DFT results

tetragonal ordered Ga₀.₂₅Al₀.₇₅N (space group No. 115), +2% (100) biaxial strain; evGW0@PBEsol; theoretical band-gap energy: 4.51 eV [observed: Ga0.25Al0.75N (alloy, wurtzite, P63mc): band gap = 5.25 eV (film, 300 K, deep-UV photoluminescence)]
tetragonal LaAgSi (space group No. 109); LDA; density of states within about 0.2 eV of the Fermi energy: 0.792 states/eV per atom
monoclinic Ni₂AuCu (space group No. 12); PBEsol+DMFT; max. long-lived d moment (PM state): 0.354 μ_B; largest instantaneous d-shell magnetic moment: 1.007 μ_B; quasiparticle mass enhancement: 2.412
tetragonal Ta₂W₂Mo (space group No. 107); MACE-MPA-0 (machine-learned potential); cell volume per atom: 16.7 A^3/atom